MACE-MPA-0 (machine-learned potential) run on In3AlGa2P2As4 [C222] finished: volume = 25.6 Å³/atom
rev-vdW-DF2 run on Mn2P2As3Cl3 [P31m] finished: volume = 21.1 Å³/atom
r²SCAN+D3(BJ) run on ordered SnS0.5Se1.5 [No. 7] finished: volume = 25.5 Å³/atom
DFT (PBEsol) run on Fe [Fm-3m] (remark: doubtful) finished: volume = 9.9 Å³/atom; vs lab value: volume 11.58 Å³/atom (diffraction)
PET-OMAD-S+D3(BJ) (machine-learned potential) run on Mg3ICl5 [P31m] finished: volume = 23.3 Å³/atom
r2SCAN meta-GGA run on Si3C [No. 160] finished: volume = 14.7 Å³/atom
PET-OMAD-S (machine-learned potential) run on Cd2HgS2Te [No. 156] finished: volume = 27.8 Å³/atom
DFT (PBE) run on ordered Cd0.4Zn0.6S0.6Te0.4 [No. 160] finished: volume = 26.2 Å³/atom